DFT results

CaO₈SrU₂ (space group No. 166) by HSE => calculated E_g 3.65 eV
Ca₄F₄O₈WY₂ (space group No. 2) by HSE => calculated E_g 5.02 eV
Cu2HgSiS4 (space group Pmn21) by HSE => calculated E_g 1.69 eV
GeNb₂Se₂Te₂ (space group No. 14) by HSE => calculated E_g 0.18 eV
O₉Ta₃Tb (space group No. 12) by HSE (remark: 4f levels left out) => calculated E_g 3.84 eV
Hf₉SeW₄ (space group No. 194) by r²SCAN => calculated E_g 0.00 eV
GeS₃Tl₃ (space group No. 12) by vdW-DF3-opt2 => calculated E_g 0.68 eV
RbYS2 (space group R-3m), start: r²SCAN by GW (G0W0 from r2SCAN) => calculated E_g 4.11 eV [measured: RbYS2 (R-3m): band gap = 4.04 eV (doped, band edge in photoluminescence excitation)]
2H-MoTe₂ by HSE => calculated E_g 1.19 eV [measured: band gap = 0.88 eV (2H, 300 K, infrared measurement at ambient conditions)]
SrCa(SO4)2 (space group Amm2) by HSE => calculated E_g 7.93 eV
BeO₆V₂ (space group No. 2) by r2SCANh => calculated E_g 4.14 eV
La2GaAl3 (space group Fmmm) by r²SCAN => calculated E_g 0.00 eV
GeSr₄Te₂ (space group No. 62) by HSE => calculated E_g 0.25 eV
Hf₄N₉RbTa₂ (space group No. 65) by r²SCAN => calculated E_g 0.00 eV
NaO₄RbSc₂ (space group No. 194) by HSE => calculated E_g 5.31 eV
AcAsCdSe (space group No. 59) by DD-r2SCANH with spin-orbit coupling => calculated E_g 1.00 eV
Br₁₂Hf₂SiZr₄ (space group No. 2) by r2SCAN+rVV10 => calculated E_g 0.17 eV
CaCs₂SiTe₄ (space group No. 121) by HSE => calculated E_g 2.46 eV
MnSbTi (space group No. 216) by r²SCAN => calculated E_g 0.00 eV
Na2CuV2O8 (space group P21) by r2SCAN+U => calculated E_g 1.32 eV
Ba2YTaO6 (space group I4/m) by HSE => calculated E_g 5.08 eV [measured: Ba2YTaO6 (Fm-3m): band gap = 4.6 eV (powder, diffuse reflectance)]
AsCu₃SSe₃ (space group No. 8) by r²SCAN => calculated E_g 0.00 eV
AlH₃Mo₃N₈OSi₂ (space group No. 8) by HSE => calculated E_g 1.77 eV
Ce₂O₄Sr (space group No. 62) by HSE => calculated E_g 2.02 eV
As₂NiRhTb (space group No. 129) by r²SCAN (remark: 4f levels left out) => calculated E_g 0.00 eV
F₆₄PdSb₁₆Zn₇ (space group No. 12) by HSE => calculated E_g 2.72 eV
BiBr₂ClSSe₃W₂ (space group No. 2) by HSE => calculated E_g 1.59 eV
GdN₄Zr₃ (space group No. 221) by r²SCAN => calculated E_g 0.00 eV
AgAs₂₆IIn₂₆ (space group No. 160) by HSEsol => calculated E_g 0.19 eV
ILaO (space group No. 139) by HSE => calculated E_g 4.80 eV [measured: ILaO (P4/nmm): band gap = 4.82 eV (powder, diffuse reflectance)]
HfSb₆SiTe₁₂ (space group No. 156) by HSE => calculated E_g 0.99 eV
C₃Cr₂Hf₂ (space group No. 12) by r²SCAN => calculated E_g 0.00 eV